Simulation summary

PBEsol run on orthorhombic ordered Cd0.5Zn0.5Ge2O5 (Amm2), (001) biaxial strain, ε = -0.8% finished: calculated VBM–CBM gap = 0.99 eV
HSE06@PBE run on monoclinic Mg5HgSTe2Se3 (Cm) finished: calculated VBM–CBM gap = 2.22 eV
LDA run on BaSrZr2O6 (Amm2), +2.4% uniaxial strain along [001] finished: calculated VBM–CBM gap = 3.09 eV
PBE0@PBE run on Pb4S2SeTe (Pmm2), at 1 GPa finished: calculated VBM–CBM gap = 1.03 eV
r2SCAN run on trigonal ordered SnWS3.5Se0.5 (P3m1) finished: calculated VBM–CBM gap = 0.00 eV
HSE06 run on orthorhombic Mg3PAs (Cmme), -2.4% [001] uniaxial strain finished: calculated VBM–CBM gap = 1.22 eV
rVV10 run on hexagonal Si2CGe (P-6m2), under 1 GPa finished: calculated VBM–CBM gap = 0.00 eV
HSE06@PBE run on tetragonal LaOI (lanthanum oxyiodide) (P4/nmm) (remark: doubtful) finished: calculated VBM–CBM gap = 5.05 eV; vs experimental value: optical gap = 4.82 eV (powder, diffuse reflectance edge)
PBEsol run on Zr3N2O3 (Cmcm), +1% uniaxial strain along [001] (remark: doubtful: the k-points may have missed a band edge, or a crossing of bands) finished: calculated VBM–CBM gap = 2.79 eV
HSE06@PBE run on orthorhombic ordered KAuI1.5Cl1.5 (Fmm2) finished: calculated VBM–CBM gap = 0.90 eV
HSE06@PBE run on trigonal InGa2N3 (P3m1), +2.4% [1-100] uniaxial strain finished: calculated VBM–CBM gap = 1.43 eV
r2SCAN run on trigonal Cd3Se2Te (P3m1), (0001) biaxial strain, ε = +2% finished: calculated VBM–CBM gap = 0.62 eV